[r2SCAN+rVV10] HfZr₂S₃Se₃ in P3m1, No. 156 (remark: doubtful: it includes the strain energy of another functional's geometry): formation energy = -1.7 eV/atom
[PBE] Au₂O₃ in Fdd2, No. 43, at 6 GPa: volume = 13 Å³/atom [lab value: Au2O3 (Fdd2) at ambient pressure: volume = 12.95 Å³/atom (diffraction)]
[PBEsol] Hf₃S₅Se, nanosheet, +0.75% biaxial strain in its plane: electron effective mass = 0.40 m_e
[SCAN] marcasite-type RuSb₂, +2.4% biaxial strain in the (001) plane (remark: doubtful: the gap is so narrow that the bands may be crossed or inverted): computed band gap = 0.1 eV [lab value: unstrained RuSb2 (orthorhombic marcasite-type, Pnnm): band gap = 0.29 eV (single crystal, electrical resistivity)]
[r²SCAN] 1:2 ordered perovskite Ba₃CoTa₂O₉: formation energy = -3.1 eV/atom
[PET-OMat-S (machine-learned potential)] Sn₂SeS₃, nanosheet (remark: without LO-TO splitting): highest zone-center phonon = 332 cm-1
[Stillinger-Weber (force field)] Cd3ZnSe4 in P3m1, -2.25% biaxial strain in the (0001) plane, other dimensions held: energy relative to the unstrained cell = 12.45 meV/atom, mean in-plane stress, positive in tension = -3.495 GPa
[GFN1-xTB (tight binding)] GaB₅N₄P₂ in Amm2, No. 38: computed band gap = 0.4 eV
[GFN1-xTB (tight binding)] Mo₃WSe₈ in Imm2, No. 44, +1.2% biaxial strain in the (010) plane: volume = 20 Å³/atom
[LDA] Na₃RbF₄ in Cmmm, No. 65: electron effective mass = 0.87 m_e
[PBEsol] Li₄TiCO₆ in C2, No. 5, -2% biaxial strain in the (001) plane: volume = 10 Å³/atom
[WC] TiNbN₂ in P4/mmm, No. 123 (remark: doubtful: it includes the strain energy of another functional's geometry): energy relative to the Pmm2 structure = -107.7 meV/atom
[PET-OMat-S (machine-learned potential)] La2PdCuSi4 in Amm2: lowest optical phonon at the zone centre (negative if imaginary) = 50.67 cm⁻¹
[TASK] YSi₂NbO₈ in I-4m2, No. 119: hole mass (harmonic mean over directions) = 1.987 m_e
[r²SCAN] Pt₃In₇ in Im-3m, No. 229: formation energy = -0.5 eV/atom
[PBE] PbSnO₃ in Amm2, No. 38: formation energy = -1.4 eV/atom
[PBE] LuBi₂O₄Cl in P4/mmm, No. 123, -1% biaxial strain in the (001) plane: static dielectric constant = 24
[r²SCAN] wurtzite AlSb, -1.5% uniaxial strain along [0001]: mean transverse strain = 0.287 %
[PBEsol] Cd₂SeTe in R3m, No. 160, +1.5% biaxial strain in the (0001) plane: strain normal to the (0001) plane = -1.288 %
[GFN1-xTB (tight binding)] PbSi₅C₃Ge₃ in P3m1, No. 156, +2.25% uniaxial strain along [1-100], other dimensions held: density of states within about 0.4 eV of the Fermi level = 0.107 states/eV per atom, energy relative to the unstrained cell = 4.279 meV/atom, uniaxial stress, positive in tension = 3.356 GPa
[PET-OMAD-S (machine-learned potential)] SnSi₂O₆ in C2, No. 5: volume = 14 Å³/atom
[r²SCAN] Ag₃Sb in Pmm2, No. 25: lattice constant a = 3.284 Å, lattice constant b = 4.693 Å, lattice constant c = 5.119 Å, density = 9.374 g/cm³, mean distance to the nearest neighbour = 2.920 Å, shortest distance from Ag to its first shell of neighbours = 2.898 Å [lab value: a = 2.979, b = 4.813, c = 5.215 Å (diffraction, on the paper's own axes), density = 9.74 g/cm³ (dyscrasite)]
[PBE] NaLi₂F₃ in Immm, No. 71 (remark: doubtful): lowest optical phonon at the zone centre (negative if imaginary) = -89.33 cm⁻¹
[PBEsol] RuCoNiSi₆ in P3m1, No. 156: formation energy = -0.5 eV/atom